First-principles data

## Ag2 Cu1 O12 P4 [C2/c], (001) slab, O termination above O and P, from the bulk band edges
r2SCAN meta-GGA results
electron affinity χ: 6.69 eV

## Ge2 Nd1 Rh2 [I4/mmm], (101) slab, Rh termination above Ge
r2SCAN meta-GGA results
WF: 4.80 eV

## rock-salt HoS
r2SCAN meta-GGA results
Ho–S nearest-neighbor distance: 2.74 Å

## Ag2 Cd1 Se2 Si1 Te2 [C2], hydrogen at an interstitial site
r2SCAN+rVV10 with HSE06 band edges results
(+/-) level relative to the valence band maximum: 0.67 eV
(+/-) level's depth below the conduction band minimum: 0.66 eV

## Ag1 Cu2 Nb1 Se4 [P-42m], selenium vacancy
r2SCAN+rVV10 with HSE06 band edges results
(+/0) level relative to the valence band maximum: 0.31 eV
(+/0) level's depth below the conduction band minimum: 1.71 eV
(0/-) level relative to the valence band maximum: 1.75 eV
(0/-) level's depth below the conduction band minimum: 0.27 eV

## Ce1 Pt1 [Cmcm], (010) slab, Ce termination above Pt
r2SCAN meta-GGA results
surface relaxation Δz of the outer Ce atoms (relative to the slab center, outward positive): -0.04 Å

## Gd3GaO6 [Cmc21]
r2SCAN meta-GGA results
volume: 13.9 A^3/atom
experiment: volume = 13.89 Å³/atom (diffraction)

## alpha-quartz SiO2 [P3221], Zr on Si's site next to interstitial K
PBE0 results
remark: the host may rearrange around Zr_Si–K_i(-1); Zr_Si–K_i(-1) may not be converged; the host may rearrange around K_i(-1)
association energy for Zr(Si)^0 + K(i)^- → (Zr(Si)–K(i))^- (positive means attraction): 0.41 eV

## La3CoWO6S3 [P63/m], La vacancy
r2SCAN with HSE06 band edges results
remark: further charges may be stable
emission bandwidth at 300 K for electron capture by a center of charge -2: 0.36 eV

## Fe2 Te2 Y5 [Cmcm], (021) slab, Y termination above Y and YTe
r2SCAN+rVV10 results
surface energy γ: 0.96 J/m2

## O8 Sr1 V4 [C2/m]
r2SCAN meta-GGA results
magnetic moment per atom: 0.46 μB per atom

## Ag1 F1 Sr1 Te1 [P4/nmm], (101) slab, Sr termination above AgF
r2SCAN meta-GGA results
surface energy γ: 0.51 J/m2

## BiCuO2 [P21/m]
r2SCAN+rVV10 results
energy of exfoliation: 40.5 meV/Å²
per-atom exfoliation energy: 108 meV/atom
depth of the monolayer valence band maximum below the vacuum level: 4.24 eV

## Ca5Bi3O12 [P-62m], (11-20) surface, ending in Ca2O2 over O
r2SCAN meta-GGA results
WF: 3.18 eV

## Ag1 Ga1 Mg1 Se3 [Cm], gallium vacancy
r2SCAN+rVV10 with HSE06 band edges results
remark: further charges may be stable
unpaired electron number in the q = +1 state: 0.00
unpaired electron number in the q = -1 state: 0.00
unpaired electron number in the q = -2 state: 1

## epsilon-Fe2N, (10-10) slab, Fe2N termination above Fe2N and Fe2N
r2SCAN meta-GGA results
surface energy γ: 1.61 J/m2